Computed values

At the SCAN level, Ti4CoNi3Si4 (#6) shows a DOS within ~0.4 eV of E_F of 0.569 states/eV per atom. At the HSE06 level, a two-dimensional structure of PtSe2 (platinum(IV) selenide) shows a calculated E_g of 1.98 eV. At the PBE level, LiBiO3 (lithium bismuthate) (#167) (remark: doubtful) shows a hole effective mass (harmonic mean over directions) of 3.060 m_e. At the r2SCAN level, GaAlAsSb (#156) (uniaxial strain ε = +0.5% along [1-100]) shows a strain energy E_s of 0.204 meV atom⁻¹ and a tension-positive uniaxial stress of 0.499 GPa. At the revTPSS level, BSbO4 (#181) shows a ΔE_f of -1.45 eV/atom. At the MACE-MPA-0 (machine-learned potential) level, Sn2ZrNbO6 (#25) shows a lowest zone-center optical phonon frequency (negative if imaginary) of -46.61 1/cm. At the PBE level, In6NP3Sb2 (P3m1) (-1.6% uniaxial strain along [1-100]) shows a strain energy E_s of 1.231 meV atom⁻¹ and a tension-positive uniaxial stress of -0.891 GPa. According to PET-OMat-S (machine-learned potential), GeSi5N8 (#82) ((100) plane strained biaxially by +3%) has a volume of 10.4 Å³ per atom. At the GLLB-SC level, AlB2N3 (#36) (at p = 12 GPa) shows a hole effective mass (harmonic mean over directions) of 0.810 m_e. At the PBEsol level, Al2Pb (P-3m1) shows a volume of 21.9 Å³ per atom. In the lab, unstrained CdS (F-43m) shows a volume of 24.81 Å³/atom (diffraction). At the PBEsol level, zinc blende cadmium monosulfide (#216) ((111) plane strained biaxially by +0.75%) shows a volume of 25.0 Å³ per atom. At the RPBE+D3 level, Na2CuClBr2 (#156) shows a calculated E_g of 1.53 eV. According to PET-OMat-S (machine-learned potential), Na4Ca2CS2 (#123) has a ΔE_f of -0.26 eV/atom. According to r2SCAN, CoRh2O4 (Fd-3m) (+2% biaxial strain in the (001) plane, other dimensions held) has a calculated E_g of 1.00 eV. At the r2SCAN level, Sr2HfZrO6 (#123) (at p = 5 GPa) (remark: doubtful) shows a hole effective mass (harmonic mean over directions) of 1.247 m_e. According to LDA, Ru2CB (#166) has a ΔE_f of 0.47 eV/atom. At the LDA level, a two-dimensional structure of MgSnS2 (+4% uniaxial strain along the shortest lattice vector) (remark: doubtful) shows an E_vac − E_VBM of 6.17 eV. According to PBE+U, Ag2Tl3MnF9 (#26) has a unit-cell parameter a of 7.768 angstrom, a unit cell dimension b of 10.90 angstrom and a c-axis length of 6.407 angstrom. When AgInSe2 (I-42d) is measured, the volume is 27.27 Å³/atom (diffraction). According to WC, CuAu-ordered AgInSe2 (P-4m2) has a volume of 27.3 Å³ per atom. According to PBEsol, Sc2GaAlO6 (#146) has a bulk elastic modulus of 205 GPa. At the rev-vdW-DF2 level, a two-dimensional structure of AlN (aluminium nitride) (in-plane ε_xx = ε_yy = +1.6%) shows an E_vac − E_VBM of 5.46 eV. Experiment gives CaCl2 (Pnnm) at ambient pressure a volume of 28.09 Å³/atom (diffraction). At the r2SCAN level, tetragonal calcium dichloride (at p = 6 GPa) shows a volume of 25.2 Å³ per atom. According to PET-MAD-S 1.6 (machine-learned potential), V2CP (#123) has a c44 of 69.47 GPa, a Poisson's ratio from the Hill-averaged bulk and shear moduli of 0.299, a polycrystalline P-wave velocity of 8.265 km/s, an isotropic aggregate V_S of 4.422 km/s and a Debye characteristic temperature from elastic data of 651.0 K. According to PET-MAD-S 1.6+D3(BJ) (machine-learned potential), InGaSb2 (#156) (uniaxial strain ε = +2% along [1-100]) has a strain energy E_s of 2.600 meV atom⁻¹ and a tension-positive uniaxial stress of 1.329 GPa.